When La2WO5 in C2/m is calculated with DFT (r2SCAN), the cell volume per atom is 15.3 A^3/atom.

We ran DFT (r2SCAN) on CuGa3O6 in P-1 and found that its cell volume per atom is 10.4 A^3/atom.

We ran DFT (r2SCAN) on Pt3Sb in Pm-3m and found that its cell volume per atom is 16.7 A^3/atom.

We ran DFT (r2SCAN) on Sr2TaP2 in Ibam and found that its cell volume per atom is 26.0 A^3/atom.

We ran hybrid DFT (HSE06) on CsGaTe2 in I-42d and found that its cell volume per atom is 40.5 A^3/atom. When CsGaTe2 (C2/c) is measured, the volume is 38.40 Å³/atom (diffraction).

We ran DFT (PBEsol) on Ti2GeO2 in C2/m and found that its cell volume per atom is 12.1 A^3/atom.

We ran DFT (r2SCAN) on Co2MnO5(OH) in P1 and found that its cell volume per atom is 9.6 A^3/atom.

When La5YGe4 in C2/m is calculated with DFT (r2SCAN), the cell volume per atom is 28.6 A^3/atom.

We ran r2SCAN+U on Fe3ScRh2O9 in P63/mcm and found that its cell volume per atom is 11.0 A^3/atom.

We ran r2SCAN+U+rVV10 on Sb2O2(C2O4) in C2/m and found that its cell volume per atom is 14.6 A^3/atom.

When ZrNb2O5 in I-4m2 is calculated with DFT (r2SCAN), the cell volume per atom is 13.0 A^3/atom.

We ran DFT (r2SCAN) on Ta2MoN5 in P321 and found that its cell volume per atom is 11.6 A^3/atom.

We ran DFT (r2SCAN) on monoclinic HfO2 in P21/c and found that its cell volume per atom is 11.5 A^3/atom. In the lab, it shows a volume of 11.53 Å³/atom (diffraction).

When Ba3YWAs5 in P-1 is calculated with hybrid DFT (HSE06), the cell volume per atom is 31.2 A^3/atom.

When cubic perovskite SRO is calculated with DFT (r2SCAN), the cell volume per atom is 12.2 A^3/atom. Experimentally, SrRuO3 (Pnma) has a volume of 12.08 Å³/atom (diffraction).

We ran r2SCAN+U on Sr2FeCrO5 in Ima2 and found that its cell volume per atom is 13.3 A^3/atom.